PBEsol+SOC predicts that ScCsSe$_{2}$ [#166] has an electron effective mass of 0.49 electron masses.

r²SCAN predicts that Eu$_{3}$Sn$_{2}$Se$_{2}$Te$_{3}$ [#12] (remark: doubtful: it includes the strain energy of another functional's geometry) has a formation energy of -1.4 eV per atom.

When Bi2OS2 (P4/nmm) is measured, the optical gap is 0.99 eV (from a Tauc plot that assumes a direct transition, at an unstated temperature, by diffuse reflectance, on a powder). rev-vdW-DF2 predicts that Bi$_{2}$OS$_{2}$ [#129] has a calculated band gap of 0.9 eV.

r2SCAN+rVV10 predicts that Nb$_{2}$W$_{2}$S$_{5}$Se$_{3}$ [#156] (pressure: 3 GPa) has a density of states within about 0.4 eV of the Fermi level of 0.428 states/eV per atom.

DSH predicts that C$_{22}$H$_{12}$N$_{2}$O$_{2}$S [#2] (pressure: 2 GPa) has a calculated smallest direct gap of 2.130 eV.

HSE gives LiZrPdAl [#215] a calculated band gap of 0.0 eV.

HSE03 gives Hf$_{3}$Zr$_{2}$In$_{3}$ [#71] a volume of 22 Å³ per atom.

AM05 gives Mo$_{2}$S$_{2}$SeTe [#11] a density of states within about 0.4 eV of the Fermi level of 0.316 states/eV per atom.

LDA (VWN) gives Ru2RhCo4Ni [P4/mmm] a density of states within about 0.2 eV of the Fermi level of 1.624 states/eV per atom and a largest spin moment on one atom of 0.000 μB.

BLYP predicts that LiTiIrSn [#216] has a volume of 16 Å³ per atom.

rSCAN predicts that ScAgSe$_{2}$ [#12] (remark: doubtful: it includes the strain energy of another functional's geometry) has a formation energy of -1.3 eV per atom.

r2SCAN+D3(BJ) gives RhSeSO$_{8}$ [#8] (remark: doubtful: it relaxed to a cell whose proportions differ from the given one's by over 8%) a formation energy of -0.9 eV per atom.

HSE predicts that Pt$_{8}$SeS$_{7}$ [#1] (-0.8% strain applied along the [010] axis) has a lattice constant a of 6.469 Å, a lattice constant b of 6.431 Å, a lattice constant c of 6.648 Å, a density of 11.19 g/cm³, a mean distance to the nearest neighbour of 2.321 Å and a shortest distance from S to its first shell of neighbours of 2.296 Å.

r²SCAN gives Pb5SSe2Te2 [R3m] a density of 7.955 g/cm³, a mean distance to the nearest neighbour of 3.110 Å, a lattice constant a of 4.441 Å and a lattice constant c of 108.6 Å.

AM05 predicts that alpha-ditantalum carbide [#164] (remark: without LO-TO splitting) has a highest zone-center phonon of 673 cm⁻¹.

LDA gives Sn$_{3}$Ge$_{3}$Se$_{5}$Te [#99] (remark: doubtful: the gap is so narrow that the bands may be inverted) an electron effective mass of 0.17 electron masses.